Computed values

When indium(I) oxide (Pn-3m, no. 224) is calculated with GGA-PBE, the density of states within about 0.2 eV of the Fermi level is 0.552 states/eV per atom.

When MgGeNSb (P3m1, no. 156) is calculated with GGA-PBEsol, the lowest optical phonon at the zone centre (negative if imaginary) is 100.9 cm⁻¹.

When rock-salt silver monofluoride is calculated with LDA, the volume is 13.7 Å³/atom. As measured, it has a volume of 14.89 Å³/atom (diffraction).

We ran LDA on CdMnTe2 (R3m) (remark: not the ground state) and found that its formation energy is -0.12 eV/atom.

When monoclinic nickel diphosphide (C2/c, no. 15) is calculated with WC (remark: doubtful: the gap is so narrow that the bands may be inverted), the mean electron effective mass is 0.09 m_e.

When AgCu2Au (P3m1) (+2.4% biaxial strain in the (10-10) plane) is calculated with GGA-PBEsol (remark: doubtful), the strain normal to the (10-10) plane is -2.215 %.

When W₂MoTa (Pmmm, no. 47) (cell parameters taken from TaNbW₂) is calculated with rSCAN, the density of states within about 0.2 eV of the Fermi level is 0.390 states/eV per atom and the mean Fermi velocity is 7.434 10⁵ m/s.

We ran GGA-PBE on NiCoW₂ (Pmmm, no. 47) (+2.25% biaxial strain parallel to (001), zero out-of-plane strain) and found that its calculated band gap is 0.00 eV.

We ran LDA on ZnCd₂S₃ (I-4m2, no. 119) (uniaxial [100] strain of +1%) and found that its volume is 21.9 Å³/atom.

We ran GGA-PBE on CoNi3Si2 (P-3m1) (remark: doubtful: the average over energy may be far from the value at the Fermi level itself, and can even change the other way) and found that its density of states within about 0.2 eV of the Fermi level is 0.566 states/eV per atom.

We ran GGA-PBEsol on a sheet of PdTaNbS6 (+4% biaxial strain in its plane) and found that its density of states within about 0.2 eV of the Fermi level is 0.126 states/eV per atom, its energy relative to the unstrained cell is 32.84 meV/atom and its mean in-plane stress, positive in tension is 3.973 N/m.

When Ga₄N₃P (Amm2, no. 38) is calculated with GGA-PBEsol, the density is 5.456 g/cm³, the mean distance to the nearest neighbour is 2.010 Å, the lattice constant a is 3.344 Å, the lattice constant b is 6.747 Å, the lattice constant c is 9.492 Å and the mean distance from the Ga site to its first shell of neighbours is 2.041 Å.

We ran LDA on NbBiLi₂O₆ (R3, no. 146) (+1.5% strain along the [0001] axis, no transverse cell relaxation) and found that its mean electron effective mass is 0.76 m_e.

When SbInSe₂Te (R3m, no. 160) is calculated with PBE+D3(BJ), the volume is 27.5 Å³/atom.

When zinc-blende InAs (F-43m) is calculated with SCAN, the formation energy is -0.33 eV/atom. Measurements on it find a formation enthalpy of -57.74 kJ/mol (298 K).

When PtNi3Ge2Si2 (Pm) (-4.5% uniaxial strain along [001]) is calculated with GGA-PBE, the volume is 13.6 Å³/atom.